Computed values

* Mg3CTe [Pm-3m], +1.6% biaxial strain in the (001) plane, other dimensions held: PET-OMat-S (machine-learned potential) energy difference ΔE with respect to the unstrained lattice 4.467 meV atom⁻¹, direction-averaged in-plane stress σip (positive for tension) 2.349 GPa
* ordered Ba0.5Sr0.5HfO3 [No. 123]: GGA-PBEsol (remark: doubtful: it includes the strain energy of another functional's geometry) ΔEf -3.43 eV/atom
* cubic TiO2 [No. 225]: LDA ρ_calc 4.972 g/cm^3, ⟨dNN⟩ 2.054 Å, unit cell dimension a 4.743 Å, mean distance d_avg of the 8 nearest atoms from the Ti site 2.054 Å [measured: TiO2 (tetragonal 4/mmm): density = 4250 kg/m³ (single crystal)]
* NaBiCl4, sheet: GGA-PBEsol electron affinity 4.70 eV
* In5Y3N8 [No. 35]: GGA-PBE (remark: doubtful) reciprocal of the direction-averaged inverse hole effective mass 0.528 m_e
* ZnCuO2 [No. 8], external pressure of 12 GPa: GGA-PBEsol density of electronic states g(E) within roughly 0.2 eV on either side of the Fermi level 0.688 states/eV per atom
* Zr2NiCu2F14 [No. 12]: PBE+U total magnetic moment per atom 0.10 μB/atom
* Ni3Co2Fe5 [No. 10]: GGA-PBEsol unit cell dimension a 6.080 Å, lattice parameter b 2.481 Å, unit cell dimension c 7.402 Å, ρ_calc 8.835 g/cm^3, ⟨dNN⟩ 2.470 Å, lattice angle β of the conventional cell 105.3 deg
* Ti2RuHfO8 [No. 12]: MACE-MPA-0 (machine-learned potential) (remark: without LO-TO splitting) ω_max(Γ) 711 1/cm
* Ba2SnVO6 [P4/mmm]: rSCAN density of electronic states g(E) within roughly 0.2 eV on either side of the Fermi level 0.183 states/eV per atom, spin polarization near the Fermi level 100 %, highest spin magnetic moment among all atomic sites 1.044 μ_B
* VCaBaO4 [No. 107]: GGA-PBE density of electronic states g(E) within roughly 0.2 eV on either side of the Fermi level 0.354 states/eV per atom, spin polarization near the Fermi level 83.50 %, highest spin magnetic moment among all atomic sites 0.736 μ_B
* Al4SbAs3 [P-43m], +1.5% uniaxial strain along [001]: PBEsol+D3(BJ) volume 23.9 Å^3/atom
* ZrSiC2 [No. 160]: LDA (VWN) reciprocal of the direction-averaged inverse hole effective mass 0.751 m_e
* PdSrO2 [No. 123]: GGA-PBE volume 14.6 Å^3/atom
* NiPdAs [P-62m]: GGA-PBEsol density of electronic states g(E) within roughly 0.2 eV on either side of the Fermi level 0.690 states/eV per atom
* B1 TaC: LDA volume 10.7 Å^3/atom [measured: volume = 11.04 Å³/atom (diffraction)]
* AlSb [F-43m]: GGA-PBEsol isotropic shear modulus μ (Hill approximation) 28.73 GPa, VRH-averaged elastic modulus E 73.18 GPa, total energy with respect to the I-4m2 structure -166.9 meV atom⁻¹ [measured: shear modulus = 31.9 GPa, Young's modulus = 79.4 GPa (zincblende, isotropic polycrystal average)]
* ZnAg [No. 187]: GGA-PBEsol calculated E_gap 0.00 eV [measured: ZnAg (phase not stated): band gap = 0 eV (metallic, no gap)]
* Ge: AM05 density of electronic states g(E) within roughly 0.2 eV on either side of the Fermi level 0.018 states/eV per atom
* ordered Hg0.5Zn0.5S [No. 160], (0001)-plane biaxial strain: +2%: HSE06@PBE calculated E_gap 1.26 eV
* Hg3PbSeTe3 [No. 123], external pressure of 4.5 GPa: GGA-PBEsol volume 25.7 Å^3/atom
* AlNaSTe [No. 25]: r²SCAN volume 28.1 Å^3/atom
* dhcp Al [P63/mmc]: revPBE (remark: without LO-TO splitting) ω_max(Γ) 320 1/cm
* Ag3CuCl4 [R-3m]: r²SCAN (remark: doubtful: it includes the strain energy of another functional's geometry) ΔEf -0.58 eV/atom
* cubic InAgCs2Cl6: MACE-MPA-0 (machine-learned potential) volume 30.6 Å^3/atom [measured: volume = 28.68 Å³/atom (213 K, diffraction)]
* NbK3O8 [No. 121], (110)-plane biaxial strain: +1%: GGA-PBEsol strain along the (110) plane normal -0.868 %
* ordered Ta0.25Nb0.75C [No. 65]: PET-OMAD-S (machine-learned potential) ΔEf -0.65 eV/atom
* ordered Cd0.875Zn0.125Se [No. 156], [11-20], [0001] shear strain component = +3.6%: r²SCAN electron effective mass 0.10 m_e
* MoO2Br2 [No. 9], [001], [010] shear strain component = +4.5%: rev-vdW-DF2 electron effective mass 0.98 m_e
* antiperovskite Na3OI, (001)-plane biaxial strain: +1.2%: LDA volume 19.7 Å^3/atom
* Ni2GeSi [P21/m]: GGA-PBE density of electronic states g(E) within roughly 0.2 eV on either side of the Fermi level 0.287 states/eV per atom
* PrN [No. 225], (001)-plane biaxial strain: +0.5%: LDA density of electronic states g(E) within roughly 0.2 eV on either side of the Fermi level 3.817 states/eV per atom, mean Fermi velocity ⟨vF⟩ 0.626 10⁵ m/s, spin polarization near the Fermi level 92.54 %, highest spin magnetic moment among all atomic sites 1.679 μ_B